Simulation summary

When the iron aluminum boride Fe2AlB2 in Cmmm is calculated with GGA-PBE, the density of states within about 0.2 eV of the Fermi level is 0.365 states/eV per atom, the spin polarisation near the Fermi level is -2.33 % and the largest spin moment on one atom is 1.376 μB. Experimentally, it has an ordered moment of 1.22 μB (for Fe, 5 K, SQUID saturation magnetization per Fe atom).

When the lanthanum yttrium scandium oxide LaYSc2O6 in P-3m1 is calculated with GGA-PBE, the mean electron mass is 0.98 electron masses.